crystal, space group, case, method, remark, result, experiment
CrLaCl2F4, I4/mmm, -, r²SCAN, -, maximum atom-resolved spin moment 2.539 Bohr magnetons, -
MnMoAs(110) slab, F-43m, 5.9 Å thick, r²SCAN, doubtful, maximum atom-resolved spin moment 3.236 Bohr magnetons, -
Rh7Cr3(110) slab, C2/m, 14.4 Å thick, r²SCAN, not the ground state; doubtful: a reported test of magnetic order or of stability may not show what is said of it, maximum atom-resolved spin moment 3.356 Bohr magnetons, -
γ-MnO2, C2/m, -, HISS, not the ground state, maximum atom-resolved spin moment 2.790 Bohr magnetons, "MnO2 (rutile, P42/mnm): ordered moment 2.34 μB (for Mn, neutron scattering)"
MoF5, C2/c, -, r2SCAN+rVV10, -, maximum atom-resolved spin moment 0.585 Bohr magnetons, -
Rb2Co2NiS4, Fmmm, -, r2SCAN+rVV10, -, maximum atom-resolved spin moment 1.013 Bohr magnetons, -
MoFeO4Cl, P4/nmm, "two-dimensional structure, 2L", rev-vdW-DF2, not the ground state, maximum atom-resolved spin moment 3.862 Bohr magnetons, -
FeNbF6, Fm-3m, -, r2SCAN+rVV10, -, maximum atom-resolved spin moment 3.697 Bohr magnetons, -
Al6Cu3NiCo2, Cm, -, HSE, doubtful, maximum atom-resolved spin moment 1.475 Bohr magnetons, -
half-Heusler PtTiGe, -, "Na at the Ge position (Na_Ge), 1 out of 8", GGA-PBEsol, -, maximum atom-resolved spin moment 0.240 Bohr magnetons, -
V2NiO6(001) slab, C2/c, 8.0 Å thick, GGA-PBEsol, -, maximum atom-resolved spin moment 1.494 Bohr magnetons, -
MgVO3, Cmcm, "(010) surface, 5.1 Å film", HSE12s, -, maximum atom-resolved spin moment 0.787 Bohr magnetons, -
Mn5MgO8, I-4m2, -, PBEsol+SOC, not the ground state, maximum atom-resolved spin moment 4.309 Bohr magnetons; maximum absolute m_orb over all atomic sites 0.006 Bohr magnetons, -
AgInTe2, I-42d, "Re substituting for Ag, 1 in 10", WC, -, maximum atom-resolved spin moment 0.000 Bohr magnetons, -
ReMo4S5Se5, P1, -, HISS, -, maximum atom-resolved spin moment 0.907 Bohr magnetons, -
Rb2VSe5, C2, -, r2SCAN+rVV10, not the ground state, maximum atom-resolved spin moment 1.043 Bohr magnetons, -
Cd3S2Te, P3m1, "neutral Cd antisite on the Te site (Cd_Te), 24-atom simulation cell", r²SCAN, -, maximum atom-resolved spin moment 0.000 Bohr magnetons, -
CrF5, Pbcm, -, optB88-vdW, -, maximum atom-resolved spin moment 0.904 Bohr magnetons, -
NiPtFe4(110) slab, Pmmm, 6.2 Å thick, GGA-PBEsol, -, maximum atom-resolved spin moment 2.917 Bohr magnetons, -
Mn4Be3Si3O12Se, P-43n, -, LAK, not the ground state, maximum atom-resolved spin moment 4.524 Bohr magnetons, -
Al3CuCo2(110) slab, P4/mmm, 6.0 Å thick, HSE, doubtful, maximum atom-resolved spin moment 1.673 Bohr magnetons, -
Mn3AlTe6, P1, -, HSE03, -, maximum atom-resolved spin moment 4.256 Bohr magnetons, -
Al16IrCu15O32, R-3m, -, GGA-PBEsol, "doubtful: the moment doesn't fit the electron count, so bands are partly filled on this k-mesh", maximum atom-resolved spin moment 0.520 Bohr magnetons, -
LiNbO3-type ULiO3, -, -, PBEsol+SOC, -, maximum atom-resolved spin moment 0.777 Bohr magnetons; maximum absolute m_orb over all atomic sites 1.032 Bohr magnetons, -
AlFeLi2O4, Pmn21, -, GGA-PBEsol, -, maximum atom-resolved spin moment 3.887 Bohr magnetons, -
IrBa4O6, R-3c, -, GGA-PBEsol, -, maximum atom-resolved spin moment 0.465 Bohr magnetons, -
MnUBa2S5O, I4mm, -, optB88-vdW+U, -, maximum atom-resolved spin moment 4.359 Bohr magnetons, -
NbVO5, Pnma, "Ge substituting for O (site 3 of 4), 1 in 20", r²SCAN, "doubtful: differences from other cells or methods may come from unequal k-meshes, smearings or other settings", maximum atom-resolved spin moment 1.357 Bohr magnetons, -
zircon-type VTmO4, -, -, r²SCAN, -, maximum atom-resolved spin moment 1.912 Bohr magnetons, -
KSmS2, R-3m, "(11-20) surface, 4.1 Å film", v2-sregTM, -, maximum atom-resolved spin moment 5.045 Bohr magnetons, -
Tl2ReCl6, Fm-3m, "(111) surface, 11.2 Å film", HSE, not the ground state, maximum atom-resolved spin moment 2.090 Bohr magnetons, -
antiperovskite AuRb3O, -, "neutral interstitial H (H_i), 40-atom simulation cell", GGA-PBEsol, -, maximum atom-resolved spin moment 0.089 Bohr magnetons, -